formula & space group & case & experiment & method & remark & mean atomic volume [Å^3/atom] \\
\hline
BeZn$_3$Se$_4$ & P-43m & - & - & r2SCAN & - & 21 \\
LiZrRuAs & F-43m & - & - & vdW-DF-cx & - & 15 \\
double perovskite LiLa$_2$NbO$_6$ & - & +0.5% biaxial strain in the (001) plane & - & PBEsol & - & 13 \\
In$_5$Ga$_2$Sb$_3$As$_4$ & R3m & - & - & PET-OMAD-S (machine-learned potential) & - & 29 \\
ZrCuSiAs-type LaZnAsO & - & - & - & SevenNet-0 (machine-learned potential) & - & 19 \\
MoNi$_3$Al$_2$ & P4/mmm & - & - & HSE06 & - & 12 \\
LiZrSe$_2$ & P-3m1 & - & - & PET-OMAD-S (machine-learned potential) & - & 19 \\
TaW$_3$ & P2/m & - & - & MACE-MPA-0 (machine-learned potential) & - & 17 \\
ordered Sc$_2$Se$_{2.5}$S$_{0.5}$ & Pm & - & - & PET-MAD-S 1.6 (machine-learned potential) & - & 24 \\
Hg$_3$SeTe$_2$ & P6$_3$mc & - & - & r2SCAN+D4 & - & 33 \\
NiPt$_3$ & Pmmm & - & - & EAM (force field) & - & 14 \\
Ti4C3O & Cmmm & - & - & HISS & - & 10 \\
MoN (molybdenum mononitride) & P6$_3$/mmc & -2.4% biaxial strain in the (11-20) plane & unstrained MoN (P63mc): volume 10.01 Å³/atom (diffraction) & PBEsol & - & 10 \\
ordered AlP$_{0.8}$Sb$_{0.2}$ & R3m & - & - & r2SCAN & - & 22 \\
Mg$_2$AgSb & Fm-3m & - & - & r2SCAN & - & 21 \\
Ti$_4$PAsBiSb & P2/m & -1.5% biaxial strain in the (001) plane & - & HISS+SOC & - & 18 \\
ZrMn$_2$O$_6$ & P-31m & at 10 GPa & - & PBEsol & not the ground state & 10 \\
CoFe & R-3m & - & CoFe (Pm-3m): volume 11.66 Å³/atom (diffraction) & PBEsol & - & 11 \\
beta-Nb2C & P-31m & - & - & HSE06 & - & 14 \\
Zn2ZrN2 & P-3m1 & - & - & PBEsol & - & 12 \\
Ca$_2$CdO$_3$ & Immm & - & - & optB88-vdW & - & 14 \\
Rb$_2$LiBi & Cmcm & -2% biaxial strain in the (001) plane & - & PBEsol & - & 39 \\
wurtzite cadmium(II) oxide & - & - & CdO (Fm-3m): volume 12.94 Å³/atom (diffraction) & vdW-DF & - & 18 \\
B$_5$P$_2$AsBi$_2$ & C2 & at 20 GPa & - & PBEsol & - & 13 \\